InGaN$_{2}$ (space group Cc) was studied in DD-r2SCANH, where its calculated widest band gap in the vicinity of the Fermi level equals 1.936 eV and its calculated ε(lowest unoccupied) − ε(highest occupied) equals 1.936 eV. Experimentally, In0.5Ga0.5N (alloy, wurtzite, P63mc) has a band gap of 1.75 eV (film, 295 K, optical absorption).